DFT results

With DFT-PBE, we obtain for BeMn(OH)4 in P21 a largest atomic magnetic moment of 3.88 μ_B, a saturation magnetization of 0.00 T and an energetic preference for ferromagnetism over the lowest-lying alternative ordering of -68 meV per magnetic atom.
Calculations on Ce2YScO6 in P21/c with DFT-r2SCAN yield a largest atomic magnetic moment of 0.94 μ_B, a saturation magnetization of 0.17 T and an energetic preference for ferromagnetism over the lowest-lying alternative ordering of 2 meV per magnetic atom.
With DFT-r2SCAN, we obtain for CoGeO3 (cobalt metagermanate) in R-3 a largest atomic magnetic moment of 2.53 μ_B, a saturation magnetization of 0.00 T and an energetic preference for ferromagnetism over the lowest-lying alternative ordering of -9 meV per magnetic atom. Measurements on CoGeO3 (C2/c) find an ordered moment of 2.86 μB (single crystal, for Co, 3 K, single-crystal neutron diffraction).
Calculations on Sr2La7Fe2N9 in I4/mmm with DFT-r2SCAN yield a largest atomic magnetic moment of 2.55 μ_B, a saturation magnetization of 0.00 T, a magnitude of the spin polarisation of the Fermi-level density of states of 0.0 % and an energetic preference for ferromagnetism over the lowest-lying alternative ordering of -4 meV per magnetic atom.
Calculations on CsGdMo2O8 in P-3m1 with DFT-PBE yield a largest atomic magnetic moment of 6.80 μ_B, a saturation magnetization of 0.00 T and an energetic preference for ferromagnetism over the lowest-lying alternative ordering of 0.0 meV per magnetic atom.
Calculations on Gd3O2Cl5 in P21/m with r2SCAN+rVV10 (remark: the magnetic order is undecided) yield a largest atomic magnetic moment of 6.86 μ_B, a saturation magnetization of 0.00 T and an energetic preference for ferromagnetism over the lowest-lying alternative ordering of -2 meV per magnetic atom.
With r2SCAN+U, we obtain for Na3CoF6 in P21/c (remark: the magnetic order is undecided) a largest atomic magnetic moment of 3.15 μ_B, a saturation magnetization of 0.00 T and an energetic preference for ferromagnetism over the lowest-lying alternative ordering of 0.0 meV per magnetic atom.
Calculations on MoPoCl2 in C2/m with r2SCAN+U+rVV10 yield a largest atomic magnetic moment of 2.26 μ_B, a saturation magnetization of 0.00 T and an energetic preference for ferromagnetism over the lowest-lying alternative ordering of -27 meV per magnetic atom.
With DFT-r2SCAN, we obtain for Li4MnO3 in Cm a largest atomic magnetic moment of 3.76 μ_B, a saturation magnetization of 0.00 T and an energetic preference for ferromagnetism over the lowest-lying alternative ordering of -98 meV per magnetic atom.
Calculations on TiFe2B2 in Pmm2 with DFT-r2SCAN (remark: the magnetic order is undecided) yield a largest atomic magnetic moment of 2.94 μ_B, a saturation magnetization of 1.22 T, a magnitude of the spin polarisation of the Fermi-level density of states of 31 % and an energetic preference for ferromagnetism over the lowest-lying alternative ordering of 0.0 meV per magnetic atom.
With DFT-r2SCAN, we obtain for HfNiIr2 in Fm-3m a largest atomic magnetic moment of 1.22 μ_B, a saturation magnetization of 0.00 T, a magnitude of the spin polarisation of the Fermi-level density of states of 0.0 % and an energetic preference for ferromagnetism over the lowest-lying alternative ordering of -62 meV per magnetic atom.
With DFT-r2SCAN, we obtain for Re2FeB in Cmcm a largest atomic magnetic moment of 2.45 μ_B, a saturation magnetization of 0.59 T, a magnitude of the spin polarisation of the Fermi-level density of states of 8 % and an energetic preference for ferromagnetism over the lowest-lying alternative ordering of 14 meV per magnetic atom.
With DFT-r2SCAN, we obtain for orthorhombic MoRuP a largest atomic magnetic moment of 0.49 μ_B, a saturation magnetization of 0.00 T, a magnitude of the spin polarisation of the Fermi-level density of states of 0.0 % and an energetic preference for ferromagnetism over the lowest-lying alternative ordering of -8 meV per magnetic atom.
Calculations on Co5InGa4 in R-3m with DFT-r2SCAN yield a largest atomic magnetic moment of 0.99 μ_B, a saturation magnetization of 0.19 T and a magnitude of the spin polarisation of the Fermi-level density of states of 2 %.
With r2SCAN+rVV10, we obtain for Hg4MnS5 in R3m a largest atomic magnetic moment of 4.19 μ_B, a saturation magnetization of 0.00 T and an energetic preference for ferromagnetism over the lowest-lying alternative ordering of -62 meV per magnetic atom.
Calculations on VWNi6 in P4/mmm with DFT-r2SCAN yield a largest atomic magnetic moment of 0.44 μ_B, a saturation magnetization of 0.00 T, a magnitude of the spin polarisation of the Fermi-level density of states of 0.0 % and an energetic preference for ferromagnetism over the lowest-lying alternative ordering of -2.8 meV per magnetic atom.
Calculations on MnFeO3 in P-1 with r2SCAN+U+rVV10 yield a largest atomic magnetic moment of 3.87 μ_B, a saturation magnetization of 0.23 T and an energetic preference for ferromagnetism over the lowest-lying alternative ordering of -153 meV per magnetic atom.
With DFT-r2SCAN, we obtain for Fe4Co2IrPd in P4/mmm a largest atomic magnetic moment of 3.24 μ_B, a saturation magnetization of 2.03 T, a magnitude of the spin polarisation of the Fermi-level density of states of 69 % and an energetic preference for ferromagnetism over the lowest-lying alternative ordering of 157.3 meV per magnetic atom.
With DFT-r2SCAN, we obtain for Rb2MgFeF6 in I4/mmm a largest atomic magnetic moment of 3.43 μ_B, a saturation magnetization of 0.00 T and an energetic preference for ferromagnetism over the lowest-lying alternative ordering of -1 meV per magnetic atom.
Calculations on Cs2U3Si2O13 in R-3m with r2SCAN+U (remark: the magnetic order is undecided) yield a largest atomic magnetic moment of 0.88 μ_B, a saturation magnetization of 0.07 T and an energetic preference for ferromagnetism over the lowest-lying alternative ordering of 0.0 meV per magnetic atom.
Calculations on CaMnTc2O6 in Pmc21 with r2SCAN+U yield a largest atomic magnetic moment of 4.21 μ_B, a saturation magnetization of 0.00 T and an energetic preference for ferromagnetism over the lowest-lying alternative ordering of -173 meV per magnetic atom.
With DFT-r2SCAN, we obtain for Ca5Ir2N6 in I4/mmm a largest atomic magnetic moment of 0.26 μ_B, a saturation magnetization of 0.01 T, a magnitude of the spin polarisation of the Fermi-level density of states of 44 % and an energetic preference for ferromagnetism over the lowest-lying alternative ordering of 44 meV per magnetic atom.
With r2SCAN+U+rVV10, we obtain for ZnMn3O2Cl4 in C2 a largest atomic magnetic moment of 4.15 μ_B, a saturation magnetization of 0.00 T and an energetic preference for ferromagnetism over the lowest-lying alternative ordering of -50.1 meV per magnetic atom.
Calculations on K2MnTe2 in Ibam with r2SCAN+rVV10 yield a largest atomic magnetic moment of 4.28 μ_B, a saturation magnetization of 0.00 T and an energetic preference for ferromagnetism over the lowest-lying alternative ordering of -132 meV per magnetic atom.